Calculated properties

Task: estimate the r²SCAN+U+rVV10 result for monoclinic Na2Ag2NiCl6 (space group C2/m).
Answer: cell volume per atom 21.3 A^3/atom

Task: estimate the DFT (r2SCAN) result for tetragonal HfIrAu (space group I4mm).
Answer: cell volume per atom 17.5 A^3/atom

Q: What does r²SCAN+rVV10 give for monoclinic K2RuBr6 (space group C2/m)?
A: The cell volume per atom is 29.4 A^3/atom.

Task: estimate the DFT (r2SCAN) result for tetragonal MnFe4Al3 (space group P4/mmm).
Answer: cell volume per atom 12.8 A^3/atom

Q: What does DFT (r2SCAN) give for WNi8 (space group I4/mmm)?
A: The cell volume per atom is 10.9 A^3/atom.

Task: estimate the r²SCAN+U result for triclinic CuVO3F (space group P-1).
Answer: cell volume per atom 10.9 A^3/atom

Task: estimate the r²SCAN+U+rVV10 result for triclinic V3(P2O7)2 (space group P-1).
Answer: cell volume per atom 11.2 A^3/atom

Task: estimate the DFT (r2SCAN) result for orthorhombic LaAlSi2 (space group Pnma).
Answer: cell volume per atom 20.4 A^3/atom
In experiments on LaAlSi2 (P-3m1), the volume is 21.80 Å³/atom (diffraction).

Task: estimate the DFT (r2SCAN) result for cubic Zr6Co16Al7 (space group Fm-3m).
Answer: cell volume per atom 13.7 A^3/atom

Q: What does DFT (r2SCAN) give for Ba3Ag2Ga4 (space group C2/m)?
A: The cell volume per atom is 29.3 A^3/atom.

Task: estimate the DFT (r2SCAN) result for orthorhombic ScGa5 (space group Cmmm).
Answer: cell volume per atom 17.3 A^3/atom

Task: estimate the DFT (r2SCAN) result for tetragonal LaMg2Ir2 (space group I4/mmm).
Answer: cell volume per atom 20.7 A^3/atom